Simulation summary

Q: What does r2SCAN, Reuss's bound at 300 K give for TaNiB2 (No. 62)?
A: The r2SCAN Reuss-averaged bulk modulus at 300 K is 290.1 GPa.

Task: estimate the r2SCAN, Reuss's bound at 300 K result for Mg5B6O14 (No. 2).
Answer: r2SCAN Reuss-averaged bulk modulus at 300 K 95.7 GPa

In the lab, Ag2Te (monoclinic beta-Ag2Te, P21/c) shows a bulk modulus of 66.48 GPa (powder, 300 K, high-pressure XRD).
Task: estimate the r2SCAN+rVV10, Reuss's bound at 300 K result for Ag2Te (No. 19).
Answer: r2SCAN Reuss-averaged bulk modulus at 300 K 56 GPa